When rhombohedral GeS<sub>6</sub>SnZn<sub>2</sub> [R3] is calculated with PBE, the volume is 19.7 Å³ per atom.
Experimentally, As2Co (P21/c) has a volume of 15.42 Å³/atom (diffraction). When monoclinic As<sub>2</sub>Co is calculated with PBEsol, the volume is 15.0 Å³ per atom.
We ran PBEsol on monoclinic CGe<sub>5</sub>Si<sub>5</sub>Sn [Pm] and found that its volume is 20.2 Å³ per atom.
Measurements on AgTeTl (Pnma) find a volume of 27.44 Å³/atom (diffraction). When orthorhombic AgTeTl [Pnma] is calculated with MACE-MPA-0 (machine-learned potential), the volume is 29.4 Å³ per atom.
When cubic C<sub>3</sub>Ge<sub>5</sub> [P-43m] is calculated with PET-OMat-S (machine-learned potential), the volume is 14.7 Å³ per atom.
When MnCoGe2 [P6/mmm] is calculated with MACE-MPA-0 (machine-learned potential), the volume is 14.4 Å³ per atom.
When monoclinic Ge<sub>2</sub>N<sub>8</sub>Si<sub>3</sub>Sn [Pm] is calculated with PET-OMat-S+D3(BJ) (machine-learned potential), the volume is 11.9 Å³ per atom.
We ran PBEsol on MnZnSe2 [P-3m1] and found that its volume is 18.7 Å³ per atom.
When trigonal Al<sub>2</sub>AsInN<sub>2</sub> [P3m1] is calculated with SevenNet-l3i5 (machine-learned potential), the volume is 16.1 Å³ per atom.
When tetragonal HfO<sub>8</sub>Si<sub>2</sub>Zr [I-4m2] is calculated with PBE, the volume is 11.1 Å³ per atom.
When tetragonal BaO<sub>6</sub>PbTi<sub>2</sub> [I4mm] is calculated with PBEsol, the volume is 12.6 Å³ per atom.
When rhombohedral Br<sub>3</sub>F<sub>3</sub>Sc<sub>2</sub> [R3] is calculated with PBE+D3(BJ), the volume is 23.1 Å³ per atom.
We ran AM05 on triclinic B<sub>2</sub>BrLaO<sub>4</sub> [P-1] and found that its volume is 14.0 Å³ per atom.
Experiment gives Sb2SeTe2 (R-3m) a volume of 30.32 Å³/atom (302 K, diffraction). We ran MACE-MPA-0+D3(BJ) (machine-learned potential) on monoclinic Sb<sub>2</sub>SeTe<sub>2</sub> [Cm] and found that its volume is 29.9 Å³ per atom.
When orthorhombic Al<sub>2</sub>AsSb [Pmn2<sub>1</sub>] is calculated with PET-OMat-S (machine-learned potential), the volume is 26.7 Å³ per atom.
We ran PBE on CoNi3Si8 [Pm-3m] and found that its volume is 13.2 Å³ per atom.